Q: What does BEEF-vdW give for Hg2GeSiP4 [I-4, tetragonal]?
A: The electron effective mass m* is 0.05 m0.

Task: estimate the HSE06 result for a (11-20)-cut slab of TiTaZnC (about 9 Å thick (on the ordered crystal's own axes), with Al for the outermost Ti).
Answer: calculated bandgap 0.00 eV

Task: estimate the PBEsol result for LaY5AsP5 [P1].
Answer: electronic DOS in a window of about ±0.4 eV centered on the Fermi energy 0.142 states/eV per atom and LaY5As6–LaY5P6 mixing energy (C2/m endmembers as reference) 2.113 meV per atom

Q: What does PBEsol give for a Ge_Sb center in Y8Sb3Te4S [R-3m, rhombohedral] (1 in 6)?
A: The electronic DOS in a window of about ±0.4 eV centered on the Fermi energy is 0.401 states/eV per atom.

Q: What does r2SCAN give for Rh2Ni (001) [Pmmn, orthorhombic] (15.5 Å film)?
A: The workfunction is 4.65 eV.

Q: What does PET-MAD-S 1.6 (machine-learned potential) give for Al2GaB3N6 [P31m, trigonal]?
A: The bulk modulus K is 266 GPa.

Task: estimate the OFR2 result for a neutral Ga vacancy (site 3 of 3) in Ga2AlN3 [P-4m2] (48-atom cell).
Answer: total spin moment ms of the cell 3 μ_B and largest atomic spin magnetic moment 0.491 μ_B

Task: estimate the PET-OMat-S (machine-learned potential) result for SrMnNiGe2 (100) [I-4m2, tetragonal] (8.3 Å film).
Answer: surface energy γ 1.04 J m-2

Task: estimate the r2SCAN result for Ca2H3Br [P-3m1, trigonal].
Answer: a-axis lattice constant 3.899 angstrom, lattice parameter c 6.860 angstrom, mass density 2.998 g/cm^3, mean nearest-neighbour distance 2.442 angstrom and mean interatomic distance between bromine and its 14 nearest neighbouring atoms 3.239 angstrom
In the lab, it shows a = 3.914, c = 6.97 Å (cell quoted from ICSD entry 420928).

Task: estimate the r2SCAN result for BeHfSi (11-20) [P63/mmc, hexagonal] (9.2 Å film).
Answer: mean nearest-neighbour distance 2.342 angstrom, slab thickness between the outermost nuclei 7.638 angstrom and minimum atomic pair distance r_min 2.128 angstrom

Q: What does PBEsol+DMFT give for the (001) surface of Ca3CrN3 [Cmcm] (5.0 Å film)?
A: The largest long-lived d-shell local moment in the paramagnetic state is 0.836 μ_B and the largest instantaneous d-electron local moment is 1.899 μ_B.

Q: What does LDA give for TiNiAl2 [Cmcm, orthorhombic] (remark: doubtful: it includes the strain energy of another functional's geometry)?
A: The ΔEf is -0.53 eV/atom.

Task: estimate the PBEsol result for a S_F center (2-fold site) in Zn2SiF8 [C2/m, monoclinic] (1 in 24).
Answer: total spin moment ms of the cell 1 μ_B and largest atomic spin magnetic moment 0.577 μ_B

Task: estimate the EAM (force field) result for PdAu5 [P2/m].
Answer: mean atomic volume 16.6 A^3/atom

Q: What does HSE06 give for a neutral F vacancy (site 3 of 3) in CuZnF5 [C2/c] (28-atom cell, from the pure elements) (remark: not the ground state; doubtful: it includes the strain energy of another functional's geometry)?
A: The formation enthalpy is 1.31 eV.

Task: estimate the HSE06 result for MgZn2Hg2S3Se2 [C2, monoclinic].
Answer: ΔEf -0.74 eV/atom